DFT results

VN<sub>2</sub>F<sub>2</sub> (space group P4/mmm, tetragonal) / r2SCAN+rVV10 / net magnetic moment 0.00 μB per atom
Ba<sub>2</sub>RhIrN<sub>2</sub> (space group P4/mmm, tetragonal) / r2SCAN / density 7.69 g/cm³ / cohesive energy 5.05 eV/atom / states at Fermi level 0.22 per eV per atom
CaMnF<sub>6</sub> (space group R-3, rhombohedral), element: Li / r2SCAN+U / mean voltage of filling it with Li 4.26 V / capacity on filling it with Li 124 mAh/g
LuAlF<sub>6</sub> (space group Fm-3m, cubic) / HSE06 / net magnetic moment 0.00 μB per atom
Ra<sub>3</sub>Dy<sub>4</sub>O<sub>9</sub> (space group R32, rhombohedral) / r2SCAN (remark: 4f moments left out) / net magnetic moment 0.00 μB per atom
Mn<sub>5</sub>O<sub>2</sub>(BO<sub>3</sub>)<sub>2</sub> (space group C2, monoclinic) / r2SCAN+U / volume 11.7 Å³ per atom
CaCdZn (space group P-6m2, hexagonal) / r2SCAN / net magnetic moment 0.00 μB per atom
arsenic(III) sulfide (As<sub>2</sub>S<sub>3</sub>) (space group P6<sub>3</sub>cm, hexagonal) / r2SCAN+rVV10 / volume 25.6 Å³ per atom [lab value: As2S3 (P21/c): volume 23.14 Å³/atom (diffraction)]
ScCoC (space group P4<sub>2</sub>/mmc, tetragonal) / r2SCAN / volume 13.0 Å³ per atom
SrCa<sub>2</sub>Hf<sub>3</sub>N<sub>6</sub> (space group C2/m, monoclinic) / r2SCAN / density 8.09 g/cm³ / energy above competing phases 21 meV/atom / cohesive energy 6.21 eV/atom
scheelite-type bismuth(III) arsenate / r2SCAN+rVV10 / density 7.68 g/cm³ / energy above competing phases -147 meV/atom / cohesive energy 4.33 eV/atom [lab value: density 7.64 g/cm³ (tetrarooseveltite, scheelite type, from X-ray cell)]
Mn<sub>5</sub>(SO<sub>4</sub>)<sub>6</sub> (space group P-1, triclinic) / r2SCAN / volume 12.8 Å³ per atom
NbTc<sub>2</sub>Sb (space group Fm-3m, cubic) / r2SCAN+rVV10 / net magnetic moment 0.00 μB per atom
Li<sub>2</sub>OsNbO<sub>6</sub> (space group R3, rhombohedral) / HSE06 / volume 10.2 Å³ per atom
Li<sub>2</sub>PtH<sub>4</sub> (space group P4/mmm, tetragonal) / PBEsol / density 5.57 g/cm³ / states at Fermi level 0.06 per eV per atom
Cu<sub>2</sub>ZnGa<sub>2</sub>S<sub>5</sub> (space group C222, orthorhombic) / HSE06 / computed least direct gap 1.97 eV
CsCuCdS<sub>2</sub> (space group I-4m2, tetragonal) / r2SCAN / formation energy -0.82 eV per atom
Ag<sub>6</sub>ZrF<sub>14</sub> (space group C2/m, monoclinic) / r2SCAN / computed band gap 0.45 eV
Bi<sub>2</sub>TeSe<sub>2</sub> (space group Pnma, orthorhombic) / r2SCAN+rVV10 / density 7.67 g/cm³ / energy above competing phases 39 meV/atom / cohesive energy 2.95 eV/atom [lab value: Bi2TeSe2 (skippenite, R-3m): density 7.94 g/cm³ (calculated from X-ray cell)]
KMo2F7 (space group C2) / r2SCAN / computed band gap 2.48 eV
AuClF (space group P-1) / r2SCAN+rVV10 / volume 19.5 Å³ per atom
KCd(CO3)F (space group P-6c2) / HSE06 / net magnetic moment 0.00 μB per atom
NaYCu<sub>2</sub>O<sub>4</sub> (space group P4/mmm, tetragonal) / r2SCAN+rVV10 / volume 11.3 Å³ per atom
KCaYSe<sub>3</sub> (space group P2<sub>1</sub>/m, monoclinic) / HSE06 / computed least direct gap 2.76 eV
RbCrH2O (space group Ama2) / r2SCAN / largest atomic moment 1.98 μB / magnetisation 0.00 T / lead of parallel spins over the best other order -109 meV per magnetic atom
KAs (space group P2<sub>1</sub>2<sub>1</sub>2<sub>1</sub>, orthorhombic) / r2SCAN+rVV10 / volume 30.5 Å³ per atom [lab value: volume 34.11 Å³/atom (diffraction)]
BeSiO<sub>3</sub> (space group C222<sub>1</sub>, orthorhombic) / r2SCAN0 / computed band gap 9.26 eV
Cs<sub>2</sub>Tl<sub>4</sub>SbF<sub>9</sub> (space group P1, triclinic), gap: HSE06 / the Bethe-Salpeter equation (on r2SCAN's bands) / binding energy of the lowest singlet exciton by the Bethe-Salpeter equation 0.630 eV / height of the first bright exciton above the lowest singlet 0.000 meV / height of the lowest singlet exciton above the lowest triplet 199.4 meV
Zr<sub>3</sub>Be<sub>5</sub>Zn (space group P-62m, hexagonal) / PBEsol / formation energy -0.18 eV per atom
LiGdSe<sub>2</sub> (space group R-3m, rhombohedral) / r2SCAN / shear modulus 25 GPa / Young's modulus 63 GPa
LiScIr<sub>2</sub>H<sub>6</sub> (space group Fm-3m, cubic) / r2SCAN / net magnetic moment 0.00 μB per atom
zinc-blende GaSb (space group F-43m) / r2SCAN / net magnetic moment 0.00 μB per atom